DFT results

According to r²SCAN+D4, CH₅NO₂ (Pc) has a volume of 8.5 Å³ per atom.
At the rVV10 level, C₂₀H₁₀N₄O₂ (P1̄) (at 2 GPa) shows a volume of 9.1 Å³ per atom. In the lab, C20H10N4O2 (P-1) at ambient pressure shows a volume of 10.30 Å³/atom (296 K, diffraction).